Calculated properties

PET-OMat-S (machine-learned potential) gives L12 AuNi3 a bulk modulus of 186 GPa.
HSE06@PBE gives tetragonal Ge3ZrO8 (#121) a calculated smallest direct gap of 3.540 eV.
DFT (PBE) gives tetragonal PbHfBa2O6 (#123) (+1% biaxial strain in the (001) plane) a lowest optical phonon at the zone centre (negative if imaginary) of 60.02 cm⁻¹.
DFT-LDA predicts that trigonal ordered In0.5Ga0.5S0.125Se0.875 (#156) (at 2 GPa) has a hole mass (harmonic mean over directions) of 0.136 m_e.
As measured, ZrO2 (P21/c) has a volume of 11.70 Å³/atom (diffraction). DFT (PBE) gives anatase-type zirconium(IV) oxide a volume of 15 Å³/atom.
MACE-MPA-0 (machine-learned potential) gives VTaC2 (P-6) (+1.2% biaxial strain in the (11-20) plane) an energy relative to the unstrained cell of 2.154 meV/atom and a mean in-plane stress, positive in tension of 2.451 GPa.
PBE+D3(BJ) predicts that 1T-titanium(IV) telluride has a resistivity times mean free path, ρλ (in the basal plane) of 15.94 10⁻¹⁶ Ω m² and a resistivity times mean free path, ρλ (along c) of 46.66 10⁻¹⁶ Ω m².
RPBE predicts that monoclinic ordered CdS0.25Se0.75 (#8) (+1% uniaxial strain along [010]) has a hole mass (harmonic mean over directions) of 0.265 m_e, an energy relative to the unstrained cell of 0.381 meV/atom and a uniaxial stress, positive in tension of 0.405 GPa.